First-principles data

In experiments on VCu3S4 (P-43m), the volume is 19.59 Å³/atom (diffraction).
Task: estimate the r²SCAN result for sulvanite VCu$_3$S$_4$ (P$\bar{4}$3m, cubic).
Answer: average volume per atom 19.4 Å3/atom

Task: estimate the r2SCAN+rVV10 result for TlCd (P4/nmm, tetragonal).
Answer: average volume per atom 25.4 Å3/atom

Q: What does r²SCAN give for CaLi$_2$Br$_4$ (Cmmm, orthorhombic)?
A: The average volume per atom is 26.1 Å3/atom.

Q: What does r2SCANh give for Ge$_2$Sb$_2$Se$_5$ (P$\bar{3}$m1, trigonal)?
A: The average volume per atom is 25.5 Å3/atom.